Co4Al2O9 (space group P-3c1); r²SCAN+U; atomic volume 8.5 Å^3/atom
alpha-Al₂O₃; GGA-PBE; atomic volume 8.8 Å^3/atom; vs expt.: volume 8.53 Å³/atom (diffraction)
EuGa₄ (space group I4/mmm, No. 139); r²SCAN; atomic volume 20.2 Å^3/atom; vs expt.: volume 20.94 Å³/atom (diffraction)
Pt₃Si (space group C2/m, No. 12); r²SCAN; atomic volume 14.9 Å^3/atom
Li5Ni2H13 (space group P3m1); r²SCAN; atomic volume 7.7 Å^3/atom
TlLaO₂ (space group R-3m, No. 166); r²SCAN+rVV10; atomic volume 19.0 Å^3/atom
CoHf₂N₂ (space group I4/mmm, No. 139); r²SCAN; atomic volume 11.7 Å^3/atom
bismuthinite (Bi2S3) (space group Pnma); r²SCAN+rVV10; atomic volume 25.1 Å^3/atom; vs expt.: volume 25.35 Å³/atom (diffraction)
Na₂MgCl₄ (space group Pbam, No. 55); GGA-PBE; atomic volume 23.1 Å^3/atom
CaReF₆ (space group Fm-3m, No. 225); r²SCAN; atomic volume 18.5 Å^3/atom
Na₂GeWO₆ (space group P2₁/c, No. 14); r²SCAN; atomic volume 10.4 Å^3/atom
Si (space group Ia-3); LAK; atomic volume 18.7 Å^3/atom; vs expt.: volume 18.26 Å³/atom (diffraction)